CdAuAlO4 [R3m] by PBEsol => heat of formation -1.25 eV atom⁻¹
Hf2CaPbO6 [P4/mmm] by r2SCAN (remark: doubtful) => V/N 13.8 Å³ per atom
ZnMgO2 [P3m1] by r2SCAN => total-energy difference E − E_P-4m2 -15.44 meV atom⁻¹
fcc nickel by PBE => V/N 10.9 Å³ per atom [experimental value: volume = 10.94 Å³/atom (diffraction)]
TiSnTe4 [P2/m] by PBE+D3(BJ) => lattice parameter along the a axis 6.174 Å, lattice parameter b 3.828 Å, lattice parameter c 7.277 Å, volumetric mass density 6.545 g/cm^3, ⟨dNN⟩ 2.793 Å, ∠(a, c) of the conventional cell 93.01 deg
Hf2ZrS2Se4 [Cm], at 8 GPa by PET-MAD-S 1.6+D3(BJ) (machine-learned potential) => V/N 20.9 Å³ per atom
lead zirconate [Pm-3m], with the lattice vectors of PbTiO3 by HSEsol => computed min. direct gap 3.349 eV
Co3NiSi8 [Cmmm] by PBE => V/N 13.0 Å³ per atom
CoAuFeGe2 [Pmma] by PBE => heat of formation -0.03 eV atom⁻¹
Ni2Pd [Immm], uniaxially strained by -0.75% along [001] by PBE => lattice parameter along the a axis 2.652 Å, lattice parameter b 3.589 Å, lattice parameter c 7.870 Å, volumetric mass density 9.924 g/cm^3, ⟨dNN⟩ 2.551 Å, shortest bond length from Pd to its first coordination sphere 2.574 Å
IrPd2PtSi4 [Pm] by SevenNet-l3i5 (machine-learned potential) (remark: without LO-TO splitting) => ω_max(Γ) 371 cm⁻¹
hafnium diselenide, ultrathin sheet, biaxial in-plane strain ε = +1.6% by PBEsol => ⟨dNN⟩ 2.667 Å, vertical distance between the top and bottom atoms 3.086 Å, shortest bond length from Hf to its first coordination sphere 2.667 Å, longest Hf–X distance (X = first-shell neighbor) 2.667 Å
HfSnSi2O8 [Imm2] by PBEsol => harmonic mean of the directional hole effective masses 1.573 mₑ
PbHfSr2O6 [P4/mmm] by PBEsol => computed min. direct gap 2.025 eV
Bi3SbSe3Te3 [R3m] by r2SCAN+D4 => computed band gap Eg 0.34 eV
Co2RuTa [P4/mmm] by PET-OMat-S (machine-learned potential) => wavenumber of the lowest-lying optical phonon at the Brillouin zone centre (negative if imaginary) 135.8 cm⁻¹
Ga3Eu3Er2 [P63/mcm] by PBE+U => V/N 29.3 Å³ per atom
Al3VN [Pm-3m] by SevenNet-l3i5 (machine-learned potential) (remark: without LO-TO splitting) => ω_max(Γ) 467 cm⁻¹
MoWS2Te2 [P-6m2], external pressure of 6 GPa by HSE06 (remark: doubtful: the step to a band edge, which was taken from another method's bands, may not hold here) => computed min. direct gap 0.854 eV
Mo2W3 [C2/m], +1% biaxial strain parallel to (010) by PBEsol => computed band gap Eg 0.00 eV
SbTaN2O [Fmmm] by LDA => harmonic mean of the directional hole effective masses 0.131 mₑ
Be4SeTe3 [P-4m2] by PET-OMAD-S (machine-learned potential) => heat of formation -0.44 eV atom⁻¹
Al3Ga2Sc2N7 [Cm], -1.2% biaxial strain parallel to (001) by PBEsol => lattice parameter along the a axis 9.270 Å, lattice parameter b 4.250 Å, lattice parameter c 6.750 Å, volumetric mass density 5.159 g/cm^3, ⟨dNN⟩ 2.018 Å, shortest bond length from Sc to its first coordination sphere 2.125 Å
B31 nickel monosilicide by PBE => mean density of states in a window of roughly ±0.2 eV centred on EF 0.251 states/eV per atom